First-principles data

jadarite NaLiHSiB3O8 | r2SCANh | calculated min. direct gap 6.95 eV
wolframite-type InTaO4 | HSE06 | calculated min. direct gap 5.52 eV
3C-SiC (F-43m) | BLYP | calculated min. direct gap 4.78 eV; vs experiment: smallest direct gap = 6.0 eV (cubic, 300 K)
Dy4GaSbS9 (Aea2), at the r²SCAN equilibrium geometry | LAK (remark: 4f levels left out) | calculated min. direct gap 2.93 eV; vs experiment: band gap = 2.58 eV (orthorhombic)
Bi2CdS4 (C2/m) | LAK | calculated min. direct gap 2.20 eV
Ba3InS4Cl (I4/mcm) | r2SCAN0 | calculated min. direct gap 5.01 eV
cubic CsPbCl3, after r2SCAN+rVV10 structural relaxation | r2SCAN0 | calculated min. direct gap 3.55 eV
Tm2CdS4 thiospinel, at the r²SCAN equilibrium geometry | G0W0 from PBE (remark: 4f levels left out) | calculated min. direct gap 2.45 eV; vs experiment: band gap = 2.4 eV (spinel)
Y3Sc2Al3O12 garnet, at the r²SCAN equilibrium geometry | HSE06 with spin-orbit coupling | calculated min. direct gap 6.11 eV; vs experiment: band gap = 6.0 eV (garnet, 298 K)
RuIn3 (P42/mnm), on the r2SCAN structure | G0W0 from PBE | calculated min. direct gap 0.83 eV
LiGaSe2 (Pna2_1), at the r²SCAN equilibrium geometry | LC-ωPBE | calculated min. direct gap 7.83 eV; vs experiment: band gap = 3.13 eV (295 K, optical transmittance)
beta-CdTeO3 (Pnma), at the r²SCAN equilibrium geometry | CAM-B3LYP | calculated min. direct gap 6.89 eV
TbInO3 (P63cm), on the r2SCAN structure | PBEsol-1/2 (remark: 4f levels left out) | calculated min. direct gap 4.16 eV
rutile-type MnF2 | rVV10 | calculated min. direct gap 1.90 eV; vs experiment: band gap = 9.0 eV (rutile)
NaCl-type SrS | r2SCANh | calculated min. direct gap 4.01 eV; vs experiment: smallest direct gap = 4.83 eV (NaCl type, single crystal, 2 K, direct gap at X point)
CsYCdSe3 (Cmcm) | HSE06 | calculated min. direct gap 3.09 eV; vs experiment: optical gap = 2.54 eV (for light along the 11.1 Å axis, at an unstated temperature, by optical absorption, on a single crystal)
B3 BeSe | B3LYP | calculated min. direct gap 5.70 eV; vs experiment: smallest direct gap = 5.5 eV (zincblende, direct gap at zone centre)
chalcopyrite AgGaS2, at the r²SCAN equilibrium geometry | HISS | calculated min. direct gap 2.79 eV; vs experiment: band gap = 2.7 eV (300 K, thermal gap)
CsSbS2 (P2_1/c) | B3LYP (remark: it relaxed far from the starting structure) | calculated min. direct gap 3.22 eV
demicheleite-(Br) (BiSBr), after r2SCAN+rVV10 structural relaxation | B3LYP (remark: it relaxed far from the starting structure) | calculated min. direct gap 3.19 eV; vs experiment: BiSBr (Pnma): smallest direct gap = 2.03 eV (film, photothermal deflection spectroscopy)
holmium orthoferrite (HoFeO3) | r2SCAN0 (remark: 4f levels left out) | calculated min. direct gap 5.14 eV; vs experiment: optical gap = 2.07 eV (taking the gap as direct, at room temperature, from a Tauc plot of absorbance, on a polycrystal)
RbCu2VS4 (Ama2) | BLYP | calculated min. direct gap 1.15 eV; vs experiment: band gap = 1.45 eV (optical measurement)
cubic SrGeO3 | HSEsol | calculated min. direct gap 3.10 eV; vs experiment: smallest direct gap = 3.5 eV (cubic perovskite)
bixbyite Y2O3, at the r²SCAN equilibrium geometry | mBJ | calculated min. direct gap 6.01 eV; vs experiment: band gap = 5.6 eV (approximate value)
K2CuIn3Se6 (C2/c) | LAK | calculated min. direct gap 1.19 eV
Sm2Mn3Sb4S12 (C2/m), at the r²SCAN equilibrium geometry | LC-ωPBE (remark: 4f levels left out) | calculated min. direct gap 6.29 eV; vs experiment: optical gap = 1.5 eV
zircon-type YbPO4 | SCAN | calculated min. direct gap 1.08 eV
Pb4V2O4(Se2O5)(SeO3)4 (Fdd2), at the r²SCAN equilibrium geometry | B3LYP | calculated min. direct gap 3.94 eV
orthorhombic perovskite NdScO3, at the r²SCAN equilibrium geometry | B3LYP (remark: 4f levels left out) | calculated min. direct gap 6.42 eV; vs experiment: NdScO3 (Pnma): optical gap = 5.52 eV (extrapolated as a direct edge, at an unstated temperature, by spectroscopic ellipsometry, on a film)
paraelectric SbSI, after r2SCAN+rVV10 structural relaxation | QSGW | calculated min. direct gap 2.83 eV; vs experiment: smallest direct gap = 1.88 eV (paraelectric, along c, 298 K, E parallel to c, absorption edge)
Ag2Nb(S2)(P2S6) (Pnma), at the r²SCAN equilibrium geometry | B3LYP | calculated min. direct gap 3.11 eV
ZnSe | BLYP | calculated min. direct gap 0.86 eV; vs experiment: band gap = 2.6 eV (cubic)